Simulation summary

In the lab, Ca2MnO6W (P21/c) shows an ordered moment of 4.91 μB (for Mn, 1.9 K, neutron powder diffraction). HSE06 predicts that Ca2MnO6W (R3, no. 146) has a largest site-resolved magnetic moment of 4.14 μB, a μ_0M_s of 0.00 T and a lowest energy among non-FM spin configurations, referenced to FM of -6 meV per magnetic atom.